Q: What does PBEsol give for AlCo6Fe5 (C2/m)?
A: The magnetization M is 1.9 Bohr magnetons per atom.

Task: estimate the r²SCAN result for As4Ga3In3Sb2 (Pm).
Answer: unit-cell parameter a 7.407 angstrom, unit cell dimension b 4.266 angstrom and c-axis length 10.50 angstrom

Task: estimate the HSE06 result for a (100) film of AgIn (about 13 Å thick (on the ordered crystal's own axes), with Sn for the outermost In).
Answer: D(E) averaged from about 0.2 eV below to about 0.2 eV above EF 0.357 states/eV per atom

Q: What does PBEsol give for PtZn2Zr (F-43m)?
A: The frequency of the lowest Γ-point optical mode (negative values denote imaginary frequencies) is 110.3 1/cm.

Task: estimate the HSE06 result for a 2D form of silicon diarsenide.
Answer: computed widest gap in the density of states around EF 2.115 eV and computed E_LUMO − E_HOMO 2.115 eV

Q: What does r²SCAN give for a (1 0 0)-oriented surface of CaNiRhSi2 (I-4m2) (d_slab = 5.9 Å)?
A: The electron work function is 4.0 eV.

Q: What does r²SCAN give for a (10-10) slab of Ca2RhZn3 (~9 Å thick, indexed on the ordered crystal's axes, outermost Ca replaced by Y)?
A: The electron work function is 3.0 eV.

Task: estimate the r2SCAN+rVV10 result for SrCrMn2F8 (Cmmm) (remark: not the ground state).
Answer: electron band mass 0.58 m₀

Task: estimate the HSE06 result for V_{As}[0] (next to 1 Al and 3 Ga) in AlAs2Ga2N (Cm) (periodic cell with 36 atoms).
Answer: D(E) averaged from about 0.4 eV below to about 0.4 eV above EF 0.077 states/eV per atom

Q: What does rev-vdW-DF2 give for BiS4Sb (Cm)?
A: The excess enthalpy over a mechanical mixture of C2/m BiS2 and C2/m SbS2 is 2.409 meV/atom.

Task: estimate the PBEsol result for a (110) slab of Au2Y3Zn (roughly 13 Å in thickness, outermost Au sites occupied by Cu).
Answer: D(E) averaged from about 0.2 eV below to about 0.2 eV above EF 0.855 states/eV per atom

Q: What does Stillinger-Weber (force field) give for CdZn4S2Te3 (Cm)?
A: The V/N is 26 Å³ per atom.

Measurements on AgCNS (C2/c) find a band gap of 3.4 eV (powder, nanostructure, diffuse reflectance).
Task: estimate the mBEEF result for Sb_{S} in AgCNS (Pnnm) (1 in every 16 substituted).
Answer: computed widest gap in the density of states around EF 1.956 eV and computed E_LUMO − E_HOMO 0.287 eV

Task: estimate the LDA result for a (1 1 0)-oriented surface of cadmium diarsenide (Pna21) (d_slab = 9.9 Å) (remark: doubtful: it includes the strain energy of another functional's geometry).
Answer: surface energy 0.5 J/m^2

Q: What does HSE06 give for HfNiP (P-6m2)?
A: The D(E) averaged from about 0.4 eV below to about 0.4 eV above EF is 0.386 states/eV per atom.

Task: estimate the HISS result for the (100) surface of SrMg4Ga2 (Cmmm) (11.3 Å film).
Answer: computed electronic band gap 0.0 eV

In the lab, Ca3V2O8 (R3c) shows an optical gap of 3.55 eV (powder, UV-vis diffuse reflectance onset).
Task: estimate the HSEsol result for calcium orthovanadate (C2/m).
Answer: computed widest gap in the density of states around EF 4.997 eV and computed E_LUMO − E_HOMO 4.997 eV

Q: What does HISS give for a (0 1 0)-oriented surface of Hf2N3Y2 (C2/m) (d_slab = 5.0 Å) (remark: doubtful: it includes the strain energy of another functional's geometry)?
A: The surface energy is 2.1 J/m^2.

Task: estimate the PBEsol+DMFT result for a (0 0 1)-oriented surface of CoSSe (P213) (d_slab = 5.6 Å).
Answer: largest long-lived d-shell local moment in the paramagnetic state 1.069 μ_B and instantaneous d-shell moment (maximum over sites) 1.519 μ_B

Task: estimate the r²SCAN result for Cd_{Te}[0] in Cd3S2Te (P63mc) (48-atom simulation cell, with respect to the elemental phases).
Answer: ΔEf 2.9 eV

Q: What does MGGAC give for a (10-10)-oriented surface of BaCu2Si (P63/mmc) (d_slab = 3.6 Å) (remark: doubtful)?
A: The D(E) averaged from about 0.2 eV below to about 0.2 eV above EF is 0.391 states/eV per atom.

Task: estimate the LDA result for IrO4Rb4 (C2/m).
Answer: largest local magnetic moment (spin contribution) 1.532 μ_B

Q: What does TM give for Al2As3Ga2P (Fmm2)?
A: The computed widest gap in the density of states around EF is 1.361 eV and the computed E_LUMO − E_HOMO is 1.361 eV.

Q: What does PBEsol give for V_{Si}[0] (next to 3 C) in C2Si5Sn3 (Cm) (periodic cell with 30 atoms)?
A: The D(E) averaged from about 0.4 eV below to about 0.4 eV above EF is 0.285 states/eV per atom.